Computed values

crystal	space group	system	functional	V/N [A^3/atom]	expt.
Al2ScB2N5	R3m, No. 160	-	r²SCAN	9	-
titanium nitride	-	(110) plane strained biaxially by +3%	GGA-PBE	10	unstrained TiN (Fm-3m): volume 9.51 Å³/atom (diffraction)
GaSc3N4	C2/m, No. 12	-	r²SCAN	11	-
potassium nickel trifluoride	P4/mmm, No. 123	-	GGA-PBEsol	13	-
silicon carbide	P-6m2, No. 187	-	LDA	13	SiC (R3m): volume 10.35 Å³/atom (diffraction)
GeSiO4	P21	-	PET-MAD-S 1.6 (machine-learned potential)	15	-
AuLa2Ge3Si3	Amm2, No. 38	under an applied pressure of 1 GPa	GGA-PBE	22	-
Lu	P63/mmc	+1% biaxial strain in the (0001) plane	GGA-PBEsol	28	unstrained Lu (P63/mmc): volume 29.50 Å³/atom (diffraction)
β-tin germanium	-	-	rev-vdW-DF2	20	Ge (Fd-3m): volume 22.64 Å³/atom (298 K, diffraction)
Ti2ZrSr3O9	Cmmm, No. 65	(001) plane strained biaxially by -0.75%	r²SCAN	13	-
ZrSiC2	P63mc, No. 186	(0001) plane strained biaxially by -2.4%	PET-OMAD-S+D3(BJ) (machine-learned potential)	13	-
delta-Al3Ni2	P-3m1, No. 164	-	GGA-PBE	14	-
MoWN2	P-6m2, No. 187	(0001) plane strained biaxially by +2%	BLYP	11	-
NbZrSr2O6	P4/mmm, No. 123	-	r²SCAN	14	-
CaF2-type nickel disilicide	-	-	RPBE	14	volume 13.17 Å³/atom (diffraction)
Sr2NbGaO6	Fm-3m	-	GGA-PBE	13	-